Calculated properties

Br5K2Sb(001) surface (C2) (slab thickness = 15.7 Å) was studied in PBEsol, where its average nearest-neighbour interatomic distance equals 2.840 Å, its distance between the top and bottom atomic planes of the slab equals 13.04 Å and its minimum distance between any two atoms equals 2.639 Å.
Within PBEsol, Ti6V6MnCu2 (Fmmm) is found to have a DOS within ~0.4 eV of EF of 1.188 states/eV per atom, a GH of 51.25 GPa, an E_VRH of 139.0 GPa, an ω_max(Γ) of the simulation cell of 283.7 1/cm, a mixing enthalpy with respect to I4/mmm Ti2V2Mn and I4/mmm Ti2V2Cu of -0.649 meV per atom and a νH of 0.356.
Ag4Ta3NbO12 (Im-3m) was studied in MS1 (remark: doubtful: it includes the strain energy of another functional's geometry), where its ΔEf equals -1.97 eV atom⁻¹.
Within r²SCAN, tin substituting for phosphorus (Sn_P) in AuBaP (P63/mmc) (doped with 5.56% tin) is found to have an a-axis lattice constant of 4.441 Å, a cell length c of 9.175 Å, a mean dopant-site bond length (CN = 3) of 2.711 Å and a change in cell volume per atom of 1.294 %.
Bi2HgSn(110) surface (Fm-3m) (slab thickness = 8.1 Å) was studied in PBEsol, where its workfunction equals 4.04 eV.
The (001) surface of MoAl4 (I4/m) (10.5 Å film) was studied in r²SCAN, where its average nearest-neighbour interatomic distance equals 2.643 Å, its distance between the top and bottom atomic planes of the slab equals 8.864 Å and its minimum distance between any two atoms equals 2.624 Å.
Tin substituting for arsenic (Sn_As) in filled skutterudite As12LaRu4 (Im-3) (substituted fraction x = 1/24) was studied in HSE06, where its energy of substitution equals 1.31 eV.
Within r²SCAN, the (001) surface of Al5S8 (F-43m) (14.7 Å film) is found to have a DOS within ~0.2 eV of EF of 0.358 states/eV per atom.
Fe2La2O3S2(100) surface (I4/mmm) (slab thickness = 3.9 Å) was studied in r²SCAN, where its net spin moment equals 0.89 μ_B/atom.
AuMg8Rh2(001) surface (C2/m) (slab thickness = 18.5 Å) was studied in BEEF-vdW, where its DOS within ~0.2 eV of EF equals 0.435 states/eV per atom.
Within r²SCAN, a neutral silicon vacancy (V_Si) (next to 2 Pt, 1 Si and 6 Ti) in Pt4Si4Ti3 (C2/m) (pure-element reservoirs, 33-atom supercell) is found to have a formation energy E_f of 2.55 eV.
The (110) surface of Au2GaSb (I-42d) (9.6 Å film) was studied in LDA (remark: doubtful: the cell's symmetry or starting geometry may have kept it from a lower structure), where its workfunction equals 4.74 eV.
Ba substituting for Ca (12-fold site) in SrCa8Mg4 (I4/mmm) (12.5% Ba) was studied in PBEsol, where its DOS within ~0.4 eV of EF equals 1.058 states/eV per atom.
Ni substituting for Fe in FePt2Sn4 (P-1) (1 in 4) was studied in HSE06, where its energy of substitution equals -0.37 eV.
A neutral vanadium vacancy (Vac_V) in C5Hf4V (I4/mmm) (calculated in a cell of 50 atoms) was studied in r²SCAN, where its DOS within ~0.4 eV of EF equals 0.173 states/eV per atom.
Within HSE06, a (100) film of CaCu9Cd2 (about 8 Å thick, with Ag for the outermost Cd) is found to have a calculated energy gap of 0.00 eV.
Gallium substituting for zinc (Ga_Zn) in La2Pt3Zn2 (P21/m) (substituted fraction x = 1/8) was studied in PBEsol, where its energy of substitution equals -0.42 eV.
Within SCAN+rVV10, ordered Mg0.5Hg0.5Te (Pmn21) is found to have a harmonic mean of the directional hole effective masses of 0.374 m_0.
Ba2HN (P-3m1) was studied in MS1, where its ΔEf equals -0.62 eV atom⁻¹.
Within rev-vdW-DF2, a neutral palladium antisite on the tin site (Pd_Sn) in InPd8Sn2 (Immm) (calculated in a cell of 33 atoms) is found to have a DOS within ~0.4 eV of EF of 0.478 states/eV per atom.
Ag4SiO4 (P42/n) was studied in HSE06, where its a-axis lattice constant equals 7.372 Å, its cell length c equals 5.025 Å, its density equals 6.367 g cm⁻³, its average nearest-neighbour interatomic distance equals 1.855 Å and its minimum distance between any two atoms equals 1.638 Å. Experimentally, it has a = 7.317, c = 4.96 Å (diffraction).
Within r²SCAN, a neutral selenium antisite on the sulfur site (Se_S) in ordered HgS0.25Se0.5Te0.25 (I-42m) (calculated in a cell of 32 atoms) is found to have a mean outward displacement of first-shell atoms from the defect site of 0.088 Å and a maximum host-atom displacement of 0.089 Å.
The (100) surface of Mg2ScCu (I4/mmm) (6.7 Å film) was studied in r²SCAN, where its specific surface energy equals 1.11 J/m2.
Within r²SCAN, Ta substituting for Hf in HfMn4In (F-43m) (1 in 4) is found to have a DOS within ~0.4 eV of EF of 0.604 states/eV per atom, a spin polarisation near the Fermi level of -5.36 %, a M_tot per cell of 52.7 μ_B and a largest local magnetic moment (spin contribution) of 3.676 μ_B.
Within HSE06, cadmium substituting for indium (Cd_In) in ordered In0.25Ga0.75P0.25As0.75 (R3m) (substituted fraction x = 1/4) is found to have a calculated energy separation between the highest filled and lowest empty states of 0.000 eV.
Ag substituting for Ir (site 1 of 3) in La2ScIr4Sb3 (C222) (1 in 12) was studied in optB88-vdW (remark: doubtful: it includes the strain energy of another functional's geometry), where its energy of substitution equals 0.33 eV.
Mg substituting for Co in Co2AlSi2 (P-3m1) (1 in 12) was studied in MACE-MPA-0 (machine-learned potential), where its energy of substitution equals 2.69 eV.
Pu substituting for U in UH2O4 (Cmce) (1 in 8) was studied in PBEsol, where its M_tot per cell equals 2 μ_B.
Within HSE06, a neutral tungsten antisite on the tantalum site (W_Ta) in ordered Ta0.5Nb0.5W (Fm-3m) (pure-element reservoirs, 32-atom supercell) (remark: doubtful: it includes the strain energy of another functional's geometry) is found to have a formation energy E_f of -0.11 eV.
Yb2Pd3Ir (R-3m) was studied in SevenNet-l3i5 (machine-learned potential), where its GH equals 40.06 GPa, its E_VRH equals 108.8 GPa, its ω_max(Γ) of the simulation cell equals 260.4 1/cm, its νH equals 0.358, its speed of sound (longitudinal, polycrystalline) equals 3.758 km s⁻¹ and its polycrystalline shear wave velocity equals 1.766 km s⁻¹.
Within rVV10, Mo5Nb4Ti (P4/mmm) is found to have a DOS within ~0.2 eV of EF of 0.849 states/eV per atom.
Pt3Se7TeZr (P3m1) was studied in optB88-vdW (remark: doubtful: the average over energy may be far from the value at the Fermi level itself, and can even change the other way), where its DOS within ~0.4 eV of EF equals 0.250 states/eV per atom.